RhTeS2(11-20) surface [#166], d_slab = 7.1 Å / r2SCAN meta-GGA / specific surface energy: 0.7 J/m2
Sc3Ir2In3, film, in (10-10) orientation,, ~13 Å thick, indexed on the ordered crystal's axes / DFT (PBEsol) / density of states within about 0.2 eV of the Fermi energy: 0.656 states/eV per atom
gallium phosphide (GaP) [#136] / DFT-LDA / V/N: 21 Å³ per atom [experiment: GaP (F-43m): volume 20.24 Å³/atom (diffraction)]
Hf3ZrTi2N6 [#123], neutral missing N atom (next to 2 Hf and 4 Ti), pure-element reservoirs, 48-atom supercell / r2SCAN meta-GGA / E_form: 3.1 eV
TaPt3S4Se4 [#156], Br at the S position (site 4 of 4), 1 of 12 replaced / MS1 / density of states within about 0.4 eV of the Fermi energy: 0.179 states/eV per atom
Pt5Ni4(001) surface [#12], d_slab = 7.6 Å / r²SCAN+rVV10 / magnetization M: 0.6 μ_B/atom
ZrV6Mn2 [C2/m] / r2SCAN meta-GGA / density of states within about 0.4 eV of the Fermi energy: 1.009 states/eV per atom
NbRh5In4 [P4/mmm], (101) surface, 11.9 Å film / HSE06 hybrid DFT (remark: doubtful: it includes the strain energy of another functional's geometry) / specific surface energy: 1.8 J/m2
VFe2Ni [#123] / r2SCAN meta-GGA (remark: doubtful) / density of states within about 0.4 eV of the Fermi energy: 0.578 states/eV per atom / spin polarization P close to the Fermi level: -84.42 % / largest on-site spin moment: 2.442 μB
spinel magnesium indium selenide, neutral Se self-interstitial, pure-element reservoirs, 28-atom supercell / PBEsol+D3(BJ) (remark: doubtful: it includes the strain energy of another functional's geometry) / E_form: 0.8 eV
HfTi2Si2 [P4/mbm], (100) surface, 10.3 Å film / HSE12s / density of states within about 0.2 eV of the Fermi energy: 0.655 states/eV per atom
Ga7P3As3Sb [#160], In at the Ga position (site 5 of 7), 1 of 21 replaced / HSE06 hybrid DFT / calculated max. energy gap near EF: 0.564 eV / calculated occupied-unoccupied gap: 0.564 eV
SnNi2Se3 [P-3m1] / rev-vdW-DF2 / density of states within about 0.4 eV of the Fermi energy: 0.545 states/eV per atom
CsKCd2P2 [#164] / DFT (PBEsol) / calculated VBM–CBM gap: 0.3 eV
Zr2Fe2In [P4/mbm] / OFR2 / density of states within about 0.4 eV of the Fermi energy: 0.796 states/eV per atom / spin polarization P close to the Fermi level: -12.76 % / largest on-site spin moment: 1.821 μB
NbPtGe(001) surface [#62], d_slab = 11.2 Å / optB88-vdW / workfunction: 4.6 eV
lutetium orthovanadate (LuVO4) [#15], Ru at the Lu position, 1 of 4 replaced / HSE06 hybrid DFT / calculated max. energy gap near EF: 2.197 eV / calculated occupied-unoccupied gap: 2.197 eV / total spin moment per cell: 1 μB / largest on-site spin moment: 0.697 μB [experiment: undoped LuVO4 (I41/amd): band gap 3.8 eV (single crystal)]
TiPd3(100) surface [#139], d_slab = 3.9 Å / HSE06 hybrid DFT (remark: doubtful: it includes the strain energy of another functional's geometry) / specific surface energy: 1.8 J/m2
CoAsO4 [Imma], (110) surface, 6.0 Å film / HSE06 hybrid DFT / calculated lowest direct band-gap energy E_dir: 3.644 eV
TiMnCoSn [#216], neutral Mn-on-Co antisite defect, 32-atom supercell / r2SCAN meta-GGA (remark: doubtful: the moment doesn't fit the electron count, so bands are partly filled on this k-mesh) / calculated occupied-unoccupied gap: 0.000 eV
CaF2 [Fm-3m], Rh substituting for Ca, 1 in 8 / r²SCAN+SOC / total spin moment per cell: 2.987 μB / largest on-site spin moment: 2.558 μB / magnitude of the largest atomic orbital magnetic moment: 0.219 μB
Hf2WAl2Ga [#12] / MACE-MPA-0 (machine-learned potential) / heat of formation: -0.4 eV per atom
MgZnCdSe2Te [#36] / PBEsol+D3 / harmonic average of the effective mass of holes over crystal directions: 0.279 m₀
BaPdGeSi2 [#107], neutral Pd-on-Si antisite defect, pure-element reservoirs, 45-atom supercell / r2SCAN meta-GGA / E_form: -0.1 eV